Simulation summary

We ran DFT (PBE) on hexagonal WO3 in P6/mmm and found that its unit-cell parameter a is 7.442 Å, its c-axis lattice parameter is 3.826 Å, its ρ_calc is 6.293 g/cm^3, its average distance from each atom to its closest neighbor is 1.915 Å and its average distance between W and its 6 nearest neighbours is 1.915 Å. Measurements on it find a = 7.298, c = 3.899 Å (diffraction). Measurements on WO3 (P21/c) find a density of 7.16 g/cm³.
We ran r2SCAN meta-GGA on orthorhombic indium gallium arsenide In2GaAs3 in Imm2 and found that its unit-cell parameter a is 4.205 Å, its cell parameter along the b axis is 12.64 Å and its c-axis lattice parameter is 5.976 Å.
We ran DFT (PBEsol) on a Bi_Ti center in rhombohedral TiMg2SiO6 in R3 (1/4 substitution) and found that its unit-cell parameter a is 4.994 Å, its c-axis lattice parameter is 13.51 Å, its mean dopant-site bond length (CN = 6) is 2.208 Å and its relative change in volume per atom is 2.596 %.
When orthorhombic NiGe in Pnma is calculated with r2SCAN meta-GGA, the unit-cell parameter a is 5.285 Å, the cell parameter along the b axis is 3.461 Å, the c-axis lattice parameter is 5.811 Å, the ρ_calc is 8.206 g/cm^3, the average distance from each atom to its closest neighbor is 2.325 Å and the smallest interatomic separation is 2.325 Å. Experiment gives it a = 5.4, b = 3.45, c = 5.85 Å (powder, X-ray diffraction, on the paper's own axes).